Simulation summary

- monoclinic BiSb5S2Te7 (#8): LDA (remark: doubtful: it includes the strain energy of another functional's geometry) enthalpy of formation -0.12 eV atom⁻¹
- tetragonal Pb4CaO5 (#87): PBEsol lowest optical phonon frequency at Γ (imaginary shown as negative) -25.97 1/cm
- tetragonal bismuth(III) oxybromide, biaxial ε∥ = -1.5%, (001) plane: MN15 strong-absorption edge at α = 10 × 10⁴ cm⁻¹ 5.932 eV, optical reflectivity at a wavelength of 589 nm 15.12 %, refractive index at a wavelength of 589 nm 2.273, k at 589 nm 0.000, refractive index at a wavelength of 193 nm 3.491, k at 193 nm 0.858 [observed: BiOBr (layered BiOBr, P4/nmm): refractive index 2.2 (nanostructure, at 1550 nm, in the basal plane, spectral ellipsometry)]
- trigonal CaSn2Te3 (#164), under biaxial strain of +2% in the (0001) plane, other dimensions fixed: PBEsol me* 0.16 m_e